Computed values

Crystal; Space group; Case; expt.; Method; Remark; Result
KIn3I4; Cmmm; -; -; r2SCAN meta-GGA; -; "shear modulus (VRH average) 5.85 GPa; VRH Young's modulus 15.51 GPa; ν_VRH 0.326; polycrystalline longitudinal elastic wave velocity vl 2.299 km s⁻¹; transverse acoustic velocity vT in polycrystalline form 1.169 km s⁻¹"
BiAs3Se6; P21/m; +1.5% biaxial strain in the (001) plane; -; DFT (PBEsol); -; volume per atom 25.0 A^3/atom
MgRh2Ta; #225; -; -; DFT (PBEsol); -; volume per atom 15.1 A^3/atom
Ba2BiN4V; #99; -; -; PET-MAD-S 1.6 (machine-learned potential); -; lowest zone-center optical phonon frequency (negative if imaginary) 38.53 cm-1
SrPdCu4; P-6m2; +1.5% biaxial strain in the (0001) plane; -; r2SCAN meta-GGA; -; "lattice parameter a 5.313 Å; c 4.061 Å; mass density 7.496 g/cm3; mean nearest-neighbor separation 2.617 Å; shortest Pd nearest-neighbour distance 2.575 Å; maximum first-shell bond length around palladium 2.575 Å"
Zn3HgSSe3; Pm; -; -; PET-OMAD-S (machine-learned potential); -; ΔEf -0.56 eV per atom
AgCu3Si2Te8Zn2; #5; -; -; ωB97X; -; "theoretical min. direct gap 5.169 eV; median optical transition energy E_med 9.085 eV"
Sc2MnAgC; P4/mmm; +2.25% shear strain between [001] and [110]; -; MVS; -; "density of electronic states g(E) within roughly 0.4 eV on either side of the Fermi level 0.491 states/eV per atom; maximum local spin moment 3.536 μ_B"
Fe4V5W; #123; -; -; r2SCAN meta-GGA; doubtful; net magnetic moment μ 0.28 μ_B/atom
W2Mo2CrN5; P3m1; +1.5% uniaxial strain along [0001]; -; TPSS; -; density of electronic states g(E) within roughly 0.2 eV on either side of the Fermi level 0.684 states/eV per atom
Mo2Ru3; P3m1; at 8 GPa; -; DFT-LDA; -; density of electronic states g(E) within roughly 0.2 eV on either side of the Fermi level 0.898 states/eV per atom
Ca2CrO6Sb; #12; spins parallel; Ca2CrO6Sb (P21/c): saturation moment per atom 0.235 μB (polycrystal, 2 K, magnetization); HSE06 hybrid DFT; -; net magnetic moment μ 0.30 μ_B/atom
NbRuCoIr; F-43m; -; -; LAK; -; volume per atom 15.3 A^3/atom
AgAuIn4La2; #38; -; -; r2SCAN meta-GGA; -; "mass density 8.681 g/cm3; mean nearest-neighbor separation 2.999 Å; lattice parameter a 7.365 Å; b-axis length 4.835 Å; c 11.19 Å; mean In-site bond distance (CN = 5) 2.945 Å"
Co6TiW; #225; -; -; TPSS; -; theoretical band gap 0.00 eV
Al3HfPd4; #166; -1% biaxial strain in the (0001) plane; -; r2SCAN meta-GGA; -; lattice strain Δd/d0 of the (0001) planes 1.275 %
Ba2Cl2O2Zn; #12; -; -; DFT (PBEsol); -; ΔEf -2.30 eV per atom
Fe2Pt; #12; at 3 GPa; -; DFT (PBEsol); -; net magnetic moment μ 1.89 μ_B/atom
SnGe3Se3Te; Amm2; -1% biaxial strain in the (100) plane; -; SevenNet-l3i5 (machine-learned potential); -; "strain energy 1.004 meV/atom; mean in-plane stress (negative in compression) -0.628 GPa"
InNi4; #74; -; -; r2SCAN meta-GGA; -; "density of electronic states g(E) within roughly 0.2 eV on either side of the Fermi level 0.766 states/eV per atom; electron spin polarization in an energy window around EF -43.14 %; maximum local spin moment 0.518 μ_B"
PS2Sc4Se; #74; Imma order with 62% unlike pairs; -; r2SCAN meta-GGA; -; ΔEf -1.96 eV per atom
Gd3In5O12; #230; -; -; r2SCAN meta-GGA; -; "hole eff. mass (directional harmonic avg.) 2.285 m0; shear modulus (VRH average) 56.87 GPa; VRH Young's modulus 150.3 GPa; C11 213.9 GPa; C12 104.2 GPa; C44 58.28 GPa"
BaO6RhSc; #163; -3% biaxial strain in the (0001) plane; -; DFT (PBEsol); doubtful; "strain energy 15.47 meV/atom; mean in-plane stress (negative in compression) -4.511 GPa"
TiVCr2N4; Pmm2; at 4.5 GPa; -; HSE06 hybrid DFT; doubtful: the run may have ended in a false, metastable or unconverged electronic or spin state; net magnetic moment μ 0.40 μ_B/atom